Simulation summary

Task: estimate the HSE06 hybrid DFT result for tetragonal Cd₃Mg (space group I4/mmm, tetragonal).
Answer: cell volume per atom 21.8 A^3/atom
When Cd3Mg (P63/mmc) is measured, the volume is 21.22 Å³/atom (diffraction).

Task: estimate the DFT-LDA result for trigonal Pt₂S₂Te₄Zr (space group P3m1, trigonal) (+0.75% biaxial strain in the (0001) plane).
Answer: cell volume per atom 22.5 A^3/atom

Q: What does r2SCAN meta-GGA give for triclinic B₃KS₅ (space group P1, triclinic) (+1.2% uniaxial strain along [010])?
A: The cell volume per atom is 21.0 A^3/atom.

Task: estimate the r2SCAN meta-GGA result for trigonal AlAs₂In₅P₄ (space group P3m1, trigonal) (+2.4% biaxial strain in the (0001) plane).
Answer: cell volume per atom 26.6 A^3/atom

Q: What does vdW-DF give for cubic AuCuMgSc (space group F4̄3m, cubic)?
A: The cell volume per atom is 18.1 A^3/atom.

Task: estimate the HSE06 hybrid DFT result for tetragonal Gd₂InLa (space group P4/mmm, tetragonal) (remark: not the ground state).
Answer: cell volume per atom 32.0 A^3/atom

Task: estimate the DFT (PBEsol) result for Cs2LiBiCl6 (space group Fm-3m).
Answer: cell volume per atom 28.8 A^3/atom

Q: What does PET-OMat-S (machine-learned potential) give for GaAl4P4Bi (space group R3m)?
A: The cell volume per atom is 22.9 A^3/atom.

Task: estimate the r2SCAN meta-GGA result for Sn2AlTaO6 (space group R-3).
Answer: cell volume per atom 12.0 A^3/atom

Task: estimate the vdW-DF-C09 result for hexagonal AuZn₄Zr (space group P6/mmm, hexagonal).
Answer: cell volume per atom 15.5 A^3/atom

Q: What does SCAN+rVV10 give for MgCd3S4 (space group P3m1) (+3% uniaxial strain along [0001])?
A: The cell volume per atom is 24.6 A^3/atom.

Task: estimate the r2SCAN-L result for Al2S3 (space group R-3).
Answer: cell volume per atom 17.5 A^3/atom

Task: estimate the BLYP result for hexagonal Ni₂SbSn (space group P6̄m2, hexagonal).
Answer: cell volume per atom 18.7 A^3/atom

Task: estimate the r2SCAN meta-GGA result for rhombohedral Al₂CuLiO₄ (space group R3̄m, rhombohedral) (2 + 2 superlattice).
Answer: cell volume per atom 9.8 A^3/atom

Q: What does HSE06 hybrid DFT give for rhombohedral Cd₄STe₄Zn (space group R3m, rhombohedral)?
A: The cell volume per atom is 32.0 A^3/atom.

Task: estimate the MACE-MPA-0 (machine-learned potential) result for monoclinic CdPSb (space group C2, monoclinic) (+1.5% uniaxial strain along [100]).
Answer: cell volume per atom 28.0 A^3/atom

Q: What does PET-MAD-S 1.6 (machine-learned potential) give for rhombohedral Cd₃Mg₄S₆Se (space group R3m, rhombohedral)?
A: The cell volume per atom is 24.3 A^3/atom.

Task: estimate the PET-OMAD-S (machine-learned potential) result for NaLiIn2Te4 (space group I-4).
Answer: cell volume per atom 35.3 A^3/atom

Q: What does vdW-DF give for orthorhombic BaP₂RhTi (space group F222, orthorhombic)?
A: The cell volume per atom is 21.9 A^3/atom.

Q: What does DFT-LDA give for tetragonal NbRh₂Ru₄Ta (space group P4/mmm, tetragonal)?
A: The cell volume per atom is 14.0 A^3/atom.

Q: What does r2SCAN+D3(BJ)-ATM give for monoclinic BiO₄V (space group C2, monoclinic)?
A: The cell volume per atom is 15.0 A^3/atom.
In the lab, BiO4V (Pbcn) shows a volume of 13.51 Å³/atom (diffraction).

Task: estimate the rev-vdW-DF2 result for trigonal Pt₃S₄Se₂ (space group P3m1, trigonal).
Answer: cell volume per atom 19.2 A^3/atom

Task: estimate the r2SCAN meta-GGA result for orthorhombic IrRu₃ (space group Pmmm, orthorhombic).
Answer: cell volume per atom 13.7 A^3/atom

Task: estimate the r2SCAN+rVV10 result for trigonal Pd₂Pt (space group P3̄m1, trigonal).
Answer: cell volume per atom 14.9 A^3/atom

Q: What does SCAN give for cubic In₂NiPd (space group Fm3̄m, cubic)?
A: The cell volume per atom is 16.2 A^3/atom.

Task: estimate the DFT (PBEsol) result for tetragonal AgCuMnSe₄Sn (space group I4̄, tetragonal).
Answer: cell volume per atom 24.3 A^3/atom

Q: What does MS-B86bl give for tetragonal Fe₃MoSi₂ (space group P4/mmm, tetragonal) (+0.8% uniaxial strain along [001])?
A: The cell volume per atom is 11.1 A^3/atom.

Q: What does r2SCAN meta-GGA give for K4NaAg3O4 (space group I-42m)?
A: The cell volume per atom is 16.9 A^3/atom.

Q: What does N12 give for orthorhombic AgCsMgSe₂ (space group Cmme, orthorhombic)?
A: The cell volume per atom is 30.1 A^3/atom.

Q: What does r2SCAN meta-GGA give for orthorhombic PtRhRuW (space group Pmmm, orthorhombic)?
A: The cell volume per atom is 14.4 A^3/atom.

Task: estimate the r2SCAN meta-GGA result for hexagonal AsBeLi (space group P6₃mc, hexagonal).
Answer: cell volume per atom 13.4 A^3/atom
In experiments on AsBeLi (P4/nmm), the volume is 14.57 Å³/atom (diffraction).

Q: What does r2SCAN+D3(BJ)-ATM give for rhombohedral O₈Pt₃ (space group R3̄, rhombohedral)?
A: The cell volume per atom is 10.5 A^3/atom.